DFT results

SrZrN2 in I-42d, external pressure of 3 GPa by LAK => harmonic average of the effective mass of holes over crystal directions 1.128 mₑ
W4Se5Te3 in Cm, +3.6% uniaxial strain along [010] by r²SCAN+D3(BJ) => cell volume per atom 23.0 A^3/atom
Mg2CdO3 in P2/m by r²SCAN-L => median optical transition energy 9.023 eV
C4H6N2S2Sn in Pmmn, external pressure of 2 GPa by HSE06+D3 => CBM effective mass 0.90 mₑ
Co2Cu3NiAl6 in Pm, under uniaxial strain of +4.5% in the [001] direction by PBEsol => D(E) averaged from about 0.4 eV below to about 0.4 eV above EF 0.386 states/eV per atom, total energy per atom referenced to zero strain 14.73 meV per atom, σ_uniaxial (tensile > 0) 8.840 GPa
Ti2NbAl5 in I4/mmm by PBEsol => c33 204.7 GPa, c44 110.4 GPa, νH 0.236, longitudinal sound speed in the polycrystalline material 7.381 km s⁻¹, transverse wave speed cT in a polycrystalline solid 4.338 km s⁻¹, Debye characteristic temperature from elastic data 572.1 K
HI3 in P21/m by PET-MAD-S 1.6+D3(BJ) (machine-learned potential) => formation energy per atom -0.20 eV per atom
krypton (Kr) in P63/mmc by HSE06+D3 => mass density 2.503 g cm⁻³, mean nearest-neighbour distance 4.282 angstrom, unit-cell edge length a 4.282 angstrom, c-axis lattice parameter 7.002 angstrom, shortest distance between krypton and a neighbouring atom 4.282 angstrom [experiment: Kr (P63/mmc): a = 4 Å (film, 26 K); Kr (solid, Fm-3m): density = 3.07 g/cm³ (solidified gas)]
BaInAlF6 in P312 by PBEsol => lowest zone-centre optic mode frequency (negative when imaginary) -62.30 cm-1
ZnSbAs in P3m1, -1.5% biaxial strain in the (0001) plane by PBEsol => calculated band gap 0.00 eV
lithium oxide (Li2O) in P42/mnm by r²SCAN+rVV10 (remark: doubtful: it includes the strain energy of another functional's geometry) => formation energy per atom -1.98 eV per atom [experiment: Li2O (fluorite type, Fm-3m): formation enthalpy = -142.4 kcal/mol (298 K)]
Pt2CuZn in I4/mmm by r2SCAN => c13 182.1 GPa, c33 213.1 GPa, c44 90.86 GPa, νH 0.360, longitudinal sound speed in the polycrystalline material 4.266 km s⁻¹, transverse wave speed cT in a polycrystalline solid 1.993 km s⁻¹